Simulation summary

formula	symmetry	case	expt.	functional	remark	result
Al₃Ag₄(110) surface	C2/m	8.3 Å film	-	GGA-PBEsol	-	vacuum work function 4.29 eV
IrLi₄O₅	I4/m	point defect F(O) (next to 1 Ir and 5 Li), 20% F	-	GGA-PBEsol	doubtful: the average over energy may be far from the value at the Fermi level itself, and can even change the other way	electronic density of states near the Fermi level (within about 0.4 eV) 0.461 states/eV per atom
AlZnCuCa	R3m	point defect Ca(Al)⁰, 32-atom cell	-	r²SCAN	-	electronic density of states near the Fermi level (within about 0.4 eV) 0.404 states/eV per atom
MgZn3S4	Cm	-	Zn0.75Mg0.25S (alloy, P63mc): band gap 3.95 eV (film, 300 K, optical transmission)	HSE	-	computed largest eigenvalue gap in the neighborhood of the Fermi level 3.585 eV; computed highest occupied to lowest unoccupied eigenvalue gap 3.585 eV